Computed values

Q: What does r2SCAN give for GaAl2BN4 (Pmn21)?
A: The magnetic moment is 0.0 Bohr magnetons per atom.

Q: What does r2SCAN give for triclinic Ga5C4 (P-1, no. 2)?
A: The volume per atom is 15 Å³/atom.

Task: estimate the r²SCAN+U result for orthorhombic WSiO3 (Pmma, no. 51).
Answer: volume per atom 13 Å³/atom

Task: estimate the r2SCAN result for tetragonal Sc2MnB2 (P4/mbm, no. 127).
Answer: modulus of rigidity (G) 106.5 GPa and Young's modulus 245 GPa

Task: estimate the r2SCAN result for tetragonal Ti2V5Al (P4/mmm, no. 123).
Answer: maximum local magnetic moment 2.06 μB, volume magnetization μ0M 0.00 T and spin polarization ratio at the Fermi energy (absolute value) 0.00 %

Q: What does r²SCAN+rVV10 give for trigonal Ge2Te (P3m1, no. 156)?
A: The volume per atom is 26 Å³/atom.

Q: What does r2SCAN give for the (011) facet of orthorhombic Li2Pt5Al (Immm, no. 71)?
A: The γ_surf is 1.5 J m⁻².

Q: What does PBEsol+DMFT at 600 K with a fixed double counting, paramagnetic give for rhombohedral Ti2Fe3Al (R-3m, no. 166) (double counting: fixed, bands: pbesol, kelvin: 600)?
A: The charge gap of the paramagnetic DMFT solution is 0.0 eV, the effective mass enhancement from dynamical mean-field theory is 2.27, the γ_DMFT per f.u. is 78.4 mJ/(mol K²), the largest long-lived local moment along one axis in paramagnetic DMFT is 0.89 μB and the max. local √⟨m_z²⟩ (DMFT) is 1.93 μB.

Q: What does r2SCAN give for tetragonal MnFe3Al8 (P42/mnm, no. 136) (NM calculation)?
A: The formation enthalpy is -0.2 eV/atom.

Q: What does r²SCAN+rVV10 give for trigonal CoGeNS2 (P-3, no. 147)?
A: The mass per unit volume is 5.17 g/cm³, the ΔE vs. competing phases is 167 meV atom⁻¹ and the cohesive energy (E_coh) is 4.25 eV/atom.

Q: What does r²SCAN+U give for tetragonal Sr3FeSbO7 (I4mm, no. 107)?
A: The maximum local magnetic moment is 3.86 μB, the volume magnetization μ0M is 0.00 T and the energy gain of the FM state over the most stable alternative spin configuration is -198 meV per magnetic atom.

Experiment gives Sn (I41/amd) a volume of 27.06 Å³/atom (298 K, diffraction).
Q: What does r2SCAN give for Sn (Pm-3m)?
A: The volume per atom is 29 Å³/atom.

Q: What does r²SCAN+rVV10 give for monoclinic NaAsSe2 (Pc, no. 7)?
A: The mass per unit volume is 4.14 g/cm³, the ΔE vs. competing phases is -29 meV atom⁻¹ and the cohesive energy (E_coh) is 3.04 eV/atom.

Task: estimate the HSE06 result for tetragonal Na2CdOF2 (P4/nmm, no. 129).
Answer: theoretical minimum direct band gap 3.74 eV and theoretical band gap with SOC 1.93 eV

Experimentally, CuO (monoclinic, C2/c) has a formation enthalpy of -157.3 kJ/mol.
Q: What does r²SCANh give for monoclinic CuO (C2/c, no. 15)?
A: The formation enthalpy is -0.8 eV/atom.

Experiment gives SiO2 (phase not stated) a cohesive energy of 6.43 eV per atom (heats of formation).
Task: estimate the diffusion Monte Carlo on cohesion (with LDA's fixed nodes) result for tetragonal SiO2 (I-42d, no. 122).
Answer: DMC atomization energy per atom 6.51 eV/atom

Q: What does r2SCAN give for orthorhombic Cd2Sc2O5 (Pmn21, no. 31)?
A: The formation enthalpy is -2.6 eV/atom.

Q: What does r2SCAN give for orthorhombic IrAg (Pmmn, no. 59)?
A: The theoretical band gap Eg is 0.0 eV.

Task: estimate the r²SCAN+DMFT at 600 K with a fixed double counting, paramagnetic result for trigonal CoRhBi2 (P-3m1, no. 164) (double counting: fixed, bands: r2scan, kelvin: 600).
Answer: charge gap of the paramagnetic DMFT solution 0.0 eV, largest long-lived local moment along one axis in paramagnetic DMFT 0.58 μB and max. local √⟨m_z²⟩ (DMFT) 1.50 μB

Task: estimate the r2SCAN result for hexagonal MgFe3Ni3P4 (P-6m2, no. 187).
Answer: maximum local magnetic moment 2.14 μB, volume magnetization μ0M 0.00 T, spin polarization ratio at the Fermi energy (absolute value) 0.00 % and energy gain of the FM state over the most stable alternative spin configuration -34 meV per magnetic atom

Task: estimate the r²SCAN+rVV10 result for cubic Cs2HgTe (Fm-3m, no. 225).
Answer: bulk modulus B0 15 GPa

Q: What does r2SCAN give for orthorhombic Sr5GeAs2 (Pna21, no. 33) (NM calculation)?
A: The mass per unit volume is 4.14 g/cm³, the cohesive energy (E_coh) is 3.38 eV/atom and the DOS at the Fermi level is 0.005 per eV per atom.

Task: estimate the r2SCAN result for CaZr5C3 (P4/mmm).
Answer: mass per unit volume 5.51 g/cm³, ΔE vs. competing phases 310 meV atom⁻¹, cohesive energy (E_coh) 6.36 eV/atom and DOS at the Fermi level 0.65 per eV per atom

As measured, Bi2O3 (P-421c) has a volume of 16.88 Å³/atom (diffraction).
Task: estimate the r2SCAN result for orthorhombic Bi2O3 (Pnma, no. 62).
Answer: volume per atom 18 Å³/atom

Q: What does r2SCAN give for the (13-4) facet of monoclinic Sc3B4C (C2/m, no. 12)?
A: The γ_surf is 2.1 J m⁻².

Task: estimate the r²SCAN+U result for orthorhombic CoHf2O5 (Cmcm, no. 63).
Answer: magnetic moment 0.0 Bohr magnetons per atom

Q: What does r2SCAN give for MgBeO2 (R-3m)?
A: The magnetic moment is 0.0 Bohr magnetons per atom.

Task: estimate the r2SCAN result for TaMo2AlB4 (Pmmm).
Answer: modulus of rigidity (G) 178.1 GPa and Young's modulus 439 GPa

Task: estimate the r2SCAN result for AlCr2TiN4 (Imma).
Answer: mass per unit volume 5.48 g/cm³, ΔE vs. competing phases 111 meV atom⁻¹, cohesive energy (E_coh) 5.51 eV/atom and DOS at the Fermi level 0.13 per eV per atom

Task: estimate the r2SCAN result for monoclinic YScZrO5 (P21/c, no. 14).
Answer: mass per unit volume 5.13 g/cm³, ΔE vs. competing phases 63 meV atom⁻¹ and cohesive energy (E_coh) 7.28 eV/atom

Q: What does r²SCAN+rVV10 give for Ga3S4 (P3m1) (no spin)?
A: The volume per atom is 21 Å³/atom.

Q: What does r2SCAN give for Fe9ZnAl17 (I4mm)?
A: The bulk modulus B0 is 123 GPa.